Computed values

GdLuO₃ (space group #62) | r2SCAN meta-GGA | maximum local magnetic moment 6.86 μ_B | μ_0M_s 0.00 T | FM stabilisation energy against the most favourable competing order -1 meV per magnetic atom
TlMoCl₆ (space group #166) | r2SCAN+U+rVV10 | enthalpy of formation -1.0 eV atom⁻¹
RbAuO (space group #139) | r2SCAN+rVV10 | enthalpy of formation -0.9 eV atom⁻¹
Ti2WC3 (space group P-3m1) | DFT (PBE) | atomic volume 10 Å³/atom
Cr₂OS₂ (space group #123) | DFT (PBE) | net magnetization 0.0 μ_B/atom
MgMn₃NCl₅ (space group #2) | r2SCAN+U+rVV10 | net magnetization 0.0 μ_B/atom
KBeNbO₄ (space group #173) | r2SCAN meta-GGA | calculated band gap 5.1 eV
LiScHfO₄ (space group #119) | DD-r2SCANH with spin-orbit coupling | calculated band gap 6.7 eV
CuPtO₂ (space group #47) | r2SCAN meta-GGA | net magnetization 0.0 μ_B/atom
CsLiCd₃Te₄ (space group #8) | r2SCAN meta-GGA | atomic volume 35 Å³/atom
CsLiTl₂Cl₆ (space group #156) | rev-vdW-DF2 | net magnetization 0.0 μ_B/atom
BiCu3Ir4O12 (space group Im-3) | r2SCAN meta-GGA | enthalpy of formation -0.8 eV atom⁻¹
TaCoSi (space group #62) | r2SCAN meta-GGA | enthalpy of formation -0.7 eV atom⁻¹
NaNiFeO₃ (space group #156) | r2SCAN meta-GGA | calculated band gap 0.1 eV
CaGa2O4 (space group Fd-3m), no spin | r2SCAN meta-GGA | atomic volume 12 Å³/atom; vs observed: CaGa2O4 (P21/c): volume 13.29 Å³/atom (diffraction)
CrB₄ (chromium tetraboride) (space group #136) | r2SCAN meta-GGA | enthalpy of formation 0.2 eV atom⁻¹